Q: What does r²SCAN give for La4SeBr5 (space group C2/m)?
A: The heat of formation is -2.0 eV atom⁻¹.

Q: What does r²SCAN+rVV10 give for CuKTe (space group P2_1/m) (spin polarization neglected)?
A: The heat of formation is -0.6 eV atom⁻¹.

Task: estimate the r²SCAN result for Cu2Te2Se (space group P-1).
Answer: heat of formation 0.0 eV atom⁻¹

Q: What does r²SCAN give for Pt4Ba2As2P (space group I-4m2)?
A: The heat of formation is -0.9 eV atom⁻¹.

Q: What does HSE06 give for AgBi5Nb4O18 (space group Cm)?
A: The heat of formation is -1.9 eV atom⁻¹.

Task: estimate the r²SCAN+rVV10 result for In2CdSiAs4 (space group I-42m).
Answer: heat of formation -0.3 eV atom⁻¹

Q: What does r²SCAN give for Ba2Ca(BO3)2 (space group C2/m)?
A: The heat of formation is -3.1 eV atom⁻¹.

Task: estimate the r²SCAN result for SrN2O6 (space group Pa-3).
Answer: heat of formation -1.2 eV atom⁻¹
In the lab, SrN2O6 (Pa-3) shows a formation enthalpy of -978.6 kJ/mol, or -1.127 eV/atom (298.15 K, National Bureau of Standards Technical Note 270 selected value).